Computed values

WPd3 (space group Pmmn) | EAM (force field) | volume per atom: 15.8 Å³/atom
Rb2Cs2OAt2 (space group No. 139), (100) surface plane, 14.2 Å film | LDA | VBM depth below vacuum: 2.90 eV
LuAuIn (space group P31m), Ga substituting for Au (next to 3 In and 6 Lu), 1 in 9 | r2SCAN+SOC (remark: doubtful: it includes the strain energy of another functional's geometry) | substitution energy: 0.98 eV
AgRhSr4, thin (010)-oriented layer, about 14 Å thick (on the ordered crystal's own axes), with Ba for the outermost Sr | HSE06 | work function Φ: 2.42 eV
vanadium aluminum carbide MAX phase (space group No. 194), neutral vanadium-on-Al antisite defect, 32-atom cell, from the pure elements | r2SCAN | formation enthalpy: 0.92 eV
AlNi2Si2Ge (space group No. 4) | PBEsol | ΔE_f: -0.46 eV atom⁻¹
VMg2I6 (space group No. 162), neutral I-on-Mg antisite defect (I_Mg), 27-atom cell, from the pure elements | rVV10 (remark: doubtful) | formation enthalpy: 4.06 eV
ScVB4 (space group P6/mmm), (11-20) surface, 4.5 Å film | r2SCAN | mean NN distance: 1.942 Å | slab thickness d between the centres of the outermost atoms: 3.406 Å | minimum nearest-neighbour distance: 1.696 Å
HfBaP2 (space group No. 166) | PBEsol | ΔE_f: -1.15 eV atom⁻¹
Cu2RbBr3 (space group No. 63) | HSE06 | calculated largest energy gap near the Fermi level: 3.259 eV | calculated highest occupied to lowest unoccupied eigenvalue gap: 3.259 eV
FePtO2, thin (11-20)-oriented layer, about 8 Å thick (on the ordered crystal's own axes), with Ni for the outermost Fe | r2SCAN (remark: doubtful: the cells may be in different spin or electronic states, so their differences needn't come from the stated change) | magnetic moment per atom: 0.81 μB per atom
Cd4ZnS4Se (space group Imm2), (010) surface, 6.1 Å film | HSE06 | conduction band minimum below the vacuum level: 3.75 eV
SnZrTi2Pb4O12 (space group No. 42) | LDA | calculated bandgap energy: 2.32 eV
Ga6Sc4Y2La3 (space group No. 22) | PET-MAD-S 1.6 (machine-learned potential) | Voigt–Reuss–Hill shear modulus: 24.28 GPa | Hill Young's modulus E_H: 64.08 GPa | Γ-point frequency of the computational cell's topmost phonon branch: 231.6 cm⁻¹ | formation energy referenced to the I4/mmm phases of LaSc2Ga2 and LaY2Ga2: 8.108 meV per atom | Poisson's ratio ν_H in the Hill approximation: 0.320 | longitudinal wave velocity of the polycrystalline aggregate: 4.182 km s⁻¹
VMo2Se6 (space group No. 8), neutral Mo vacancy defect (Va_Mo) (site 2 of 2), 27-atom cell | r2SCAN+rVV10 | electronic density of states near the Fermi level (within about 0.4 eV): 0.382 states/eV per atom | spin polarization near the Fermi level: -5.61 % | total magnetic moment per cell: 0.567 μB | maximum local spin moment: 0.628 μB
Cs2GeCl5Br (space group No. 107), (100) surface plane, 7.3 Å film | MACE-MPA-0 (machine-learned potential) | surface energy per unit area: 0.10 J/m²
CuSc2Se (space group No. 63) | TM (remark: doubtful: it includes the strain energy of another functional's geometry) | ΔE_f: -0.93 eV atom⁻¹
In3La4 (space group No. 148), (10-10) surface plane, 8.4 Å film | HSEsol | calculated bandgap energy: 0.00 eV
L12 Cu3Au | LDA | electronic density of states near the Fermi level (within about 0.4 eV): 0.264 states/eV per atom
BiLaRb2Se4 (space group No. 10), Bi-site Ge (GeBi), 1 in 4 | HSE06 | calculated largest energy gap near the Fermi level: 1.387 eV | calculated highest occupied to lowest unoccupied eigenvalue gap: 0.480 eV | total magnetic moment per cell: 1 μB | maximum local spin moment: 0.166 μB
WVGeSi3 (space group No. 38), W-site Mo (Mo_W), 1 in 6 | PET-OMat-S (machine-learned potential) | substitution energy: -0.47 eV
NiIrSr2O6 (space group No. 87), Sr-site La (LaSr), 1 in 8 | PBEsol (remark: doubtful: the moment doesn't fit the electron count, so bands are partly filled on this k-mesh) | electronic density of states near the Fermi level (within about 0.4 eV): 0.490 states/eV per atom | spin polarization near the Fermi level: -22.78 % | total magnetic moment per cell: 18.69 μB | maximum local spin moment: 1.656 μB
AlMg2NaS4 (space group No. 121) | vdW-DF2 | single-crystal elastic constant C44: 30.60 GPa | Poisson's ratio ν_H in the Hill approximation: 0.327 | longitudinal wave velocity of the polycrystalline aggregate: 6.102 km s⁻¹ | transverse sound velocity v_t of the polycrystalline aggregate: 3.095 km s⁻¹ | elastic-constant Debye temperature T_D: 359.9 K
PbAgCs2Br5Cl (space group No. 107) | r2SCAN | bulk modulus: 26 GPa
cesium trifluoromethoxide (CsCOF3) (space group No. 14), neutral F vacancy defect (VF) (2-fold site), 24-atom cell | AM05 | total magnetic moment per cell: 1 μB | maximum local spin moment: 0.594 μB
Sr2Sn3O8 (space group C2/m) | LDA (remark: doubtful) | hole effective mass (harmonic mean over directions): 6.189 m₀
CeIr2Sn2 (space group P4/nmm) | HISS | calculated bandgap energy: 0.00 eV
W14TaTi (space group No. 65), neutral W vacancy defect (VW) (site 3 of 6), 32-atom cell | PBEsol | electronic density of states near the Fermi level (within about 0.4 eV): 0.529 states/eV per atom
BeGeN2 (space group No. 33), (010) surface plane, 11.8 Å film | HSE06 | calculated lowest direct band-gap energy E_dir: 3.995 eV; vs experiment: bulk BeGeN2 (Pmc21): band gap = 4.9 eV (powder, diffuse reflectance)
Co2La4Mg3 (space group No. 10), (110) surface plane, 13.2 Å film | PBEsol | electronic density of states near the Fermi level (within about 0.2 eV): 0.907 states/eV per atom
cobalt(III) chloride (CoCl3) (space group No. 12), atomically thin sheet, 3 layers | rVV10 | calculated lowest direct band-gap energy E_dir: 1.015 eV
Ag2CuZn3 (space group Cmmm), (010) surface, 19.0 Å film | WC (remark: doubtful: it includes the strain energy of another functional's geometry) | surface energy per unit area: 1.56 J/m²